Q: What does r2SCAN+U give for Mn₅O₈ in R3̄m, no. 166?
A: The ΔHf is -1.88 eV per atom.

Task: estimate the r2SCAN result for CoSbTe in P2₁3, no. 198.
Answer: bulk modulus B 100 GPa

Task: estimate the r2SCAN+rVV10 result for simple cubic As.
Answer: mass per unit volume 6.35 g cm⁻³, E_compound − E_competing phases 128 meV per atom, cohesive energy of the solid 2.93 eV per atom and density of states at the Fermi level 0.39 per eV per atom
In the lab, As (R-3m) shows a cohesive energy of 290 kJ/mol (enthalpy of atomization). In the lab, As (grey, R-3m) shows a density of 5.73 g/cm³ (293 K).

Q: What does HSE06 give for Li₂HfTeO₆ in R3, no. 146?
A: The calculated minimum direct band gap is 5.61 eV, the mass per unit volume is 6.53 g cm⁻³ and the E_compound − E_competing phases is -4 meV per atom.

Task: estimate the r2SCAN+U result for CrVO₅ in P4/nmm, no. 129.
Answer: ΔHf -1.96 eV per atom

Q: What does r2SCAN give for Ti₂MoN₃ in P6̄2m, no. 189?
A: The mass per unit volume is 6.64 g cm⁻³, the cohesive energy of the solid is 6.23 eV per atom and the density of states at the Fermi level is 0.55 per eV per atom.

Task: estimate the PBE result for Fe₃Sn in Pm3̄m, no. 221.
Answer: cell volume per atom 13.8 Å³/atom
Experimentally, Fe3Sn (P63/mmc) has a volume of 13.98 Å³/atom (diffraction).

Q: What does PBE give for TlAg5Te3 in P21/m?
A: The cell volume per atom is 25.4 Å³/atom.

Task: estimate the PBE result for Li₄SbO₅ in P1̄, no. 2.
Answer: cell volume per atom 9.6 Å³/atom

Task: estimate the r2SCAN result for YbScS₂ in R3̄m, no. 166.
Answer: bulk modulus B 89 GPa

Q: What does r2SCAN give for LaZnH in P4/mmm, no. 123?
A: The mass per unit volume is 6.41 g cm⁻³ and the density of states at the Fermi level is 0.339 per eV per atom.

Task: estimate the r2SCAN result for CuPtO₂ in Pmna, no. 53.
Answer: max. atomic moment 0.58 Bohr magnetons, spontaneous magnetization 0.00 T and min(E_non-FM) − EFM -33 meV per magnetic atom

Task: estimate the r2SCAN result for MnNiGe in F4̄3m, no. 216.
Answer: net magnetization 1.13 μB per atom

Q: What does r2SCAN give for Ni₂TiRuO₆ in R3, no. 146?
A: The cell volume per atom is 10.0 Å³/atom.

Q: What does PBEsol+DMFT at 600 K with a fixed double counting, paramagnetic give for Co7Ni3Ga4 in R3 (double counting: fixed, kelvin: 600)?
A: The charge gap of the paramagnetic DMFT solution is 0.0 eV, the mass enhancement m*/m from DFT+DMFT is 2.0, the γ_DMFT per f.u. is 100.0 mJ/(mol K²), the maximum single-axis long-lived local moment of the paramagnetic phase from DMFT is 0.5 Bohr magnetons and the largest instantaneous local magnetic moment along one axis from DMFT is 1.50 Bohr magnetons.

Task: estimate the r2SCAN result for Mg₃Ag₂H₂ in I4/mmm, no. 139.
Answer: ΔHf -0.14 eV per atom

Task: estimate the HSE06 result for K2HgPdF6 in Fm-3m.
Answer: calculated electronic band gap 2.37 eV

Q: What does r2SCAN give for TlGa₂F₇ in I4/mmm, no. 139?
A: The ΔHf is -2.52 eV per atom.

Q: What does PBE give for Eu₂GdGaS₅ in P1̄, no. 2?
A: The net magnetization is 0.78 μB per atom.

Task: estimate the diffusion Monte Carlo on cohesion (with LDA's fixed nodes, against r2SCAN) result for Be9B40 in P1.
Answer: diffusion Monte Carlo correction to the cohesive energy -0.26 eV per atom

Q: What does HSEsol give for BaLuCuSe₃ in Cmcm, no. 63?
A: The cell volume per atom is 24.4 Å³/atom.

Q: What does an independent-particle absorption spectrum (r2SCAN+rVV10, shifted to HSE06's gap) give for TlMgPS4 in I222 (gap: HSE06, wavelength: 589, thickness: 500)?
A: The Abbe's number is 17.1.

Task: estimate the r2SCAN result for La₄Mn₂P₂O₅ in P4̄m2, no. 115.
Answer: mass per unit volume 5.61 g cm⁻³, E_compound − E_competing phases 49 meV per atom and cohesive energy of the solid 6.06 eV per atom

Q: What does r2SCAN give for Cs₂TlRhF₆ in Fm3̄m, no. 225?
A: The cell volume per atom is 19.6 Å³/atom.

Q: What does rev-vdW-DF2 give for H₃Cl₃O₂ in Cm, no. 8?
A: The mass per unit volume is 1.71 g cm⁻³.

Q: What does r2SCAN give for SrPd2AuZn2 in Cmmm?
A: The calculated electronic band gap is 0.00 eV.

Q: What does r2SCAN give for orthorhombic LaInO₃?
A: The mass per unit volume is 7.12 g cm⁻³, the E_compound − E_competing phases is -31 meV per atom and the cohesive energy of the solid is 5.77 eV per atom.

Q: What does r2SCAN give for V2CP MAX phase in P63/mmc (no spin)?
A: The cell volume per atom is 11.0 Å³/atom.

Q: What does PBEsol+U+V (U and V by linear response) give for Rb₂HgNiF₆ in Fm3̄m, no. 225 (element: Ni)?
A: The highest PBEsol+U+V on-site magnetic moment is 1.73 Bohr magnetons.

Task: estimate the r2SCAN+rVV10 result for B1 NpAs.
Answer: mass per unit volume 10.05 g cm⁻³, E_compound − E_competing phases -191 meV per atom, cohesive energy of the solid 5.31 eV per atom and density of states at the Fermi level 0.26 per eV per atom

Q: What does HSE06 give for RbBr3 in R-3m?
A: The calculated minimum direct band gap is 3.59 eV.

Q: What does r2SCAN give for Sr₃Zn₂Ga₄ in P3̄m1, no. 164?
A: The cell volume per atom is 25.6 Å³/atom.